Calculated properties

R-diniobium pentoxide (space group C2/m, #12) (biaxial ε_∥ = +0.75%, (100) plane) was studied in DFT-LDA, where its theoretical band gap equals 2.25 eV. Experimentally, unstrained Nb2O5 (amorphous) has a band gap of 3.4 eV.

Within AM05, rhombohedral Sc6WO12 (space group R-3, #148) (uniaxial strain ∥ [1-100]: -2%) is found to have a theoretical band gap of 3.26 eV.

Within HSE06 hybrid DFT, tetragonal Ti3HfCN3 (space group P4/mmm, #123) (uniaxial strain ∥ [110]: +4.5%) is found to have a theoretical band gap of 0.00 eV.

Within DFT-LDA, Nb2SC MAX phase (space group P63/mmc) is found to have a theoretical band gap of 0.00 eV. Experimentally, it has a band gap of 0 eV (a metal, no gap).

Within BLYP+D3, Ba2SrSn2O7 (space group I4/mmm) (at 15 GPa) is found to have a theoretical band gap of 2.84 eV.

C2N2S (space group Cmce) was studied in PBEsol0, where its theoretical band gap equals 5.86 eV.

tetragonal Sn2TiO4 (space group P42/mbc, #135) (uniaxial strain ∥ [110]: -3%) was studied in r2SCAN meta-GGA, where its theoretical band gap equals 1.17 eV. As measured, unstrained Sn2TiO4 (P42/mbc) has a band gap of 1.5 eV (powder, surface photovoltage spectroscopy).

wurtzite zinc telluride (biaxial ε_∥ = +1.5%, (11-20) plane) was studied in AM05, where its theoretical band gap equals 0.97 eV. As measured, ZnTe (P63mc) has a band gap of 2.3 eV (nanostructure, micro-photoluminescence of single nanowires at room temperature).

Within HSE06+D3, triclinic C20H16Br2 (space group P-1, #2) is found to have a theoretical band gap of 4.18 eV.

Within HSE06+D3, triclinic arsenious sulfide (As2S3) (space group P-1, #2) is found to have a theoretical band gap of 2.79 eV. In experiments on As2S3 (monoclinic, P21/c), the band gap is 2.6 eV.

Within HSE06 hybrid DFT, orthorhombic MgHgSi2As4 (space group Aem2, #39) is found to have a theoretical band gap of 0.76 eV.

Within HSE06 hybrid DFT, triclinic Sn4Ge10SiC (space group P1, #1) (biaxial ε_∥ = -0.75%, (001) plane) is found to have a theoretical band gap of 0.20 eV.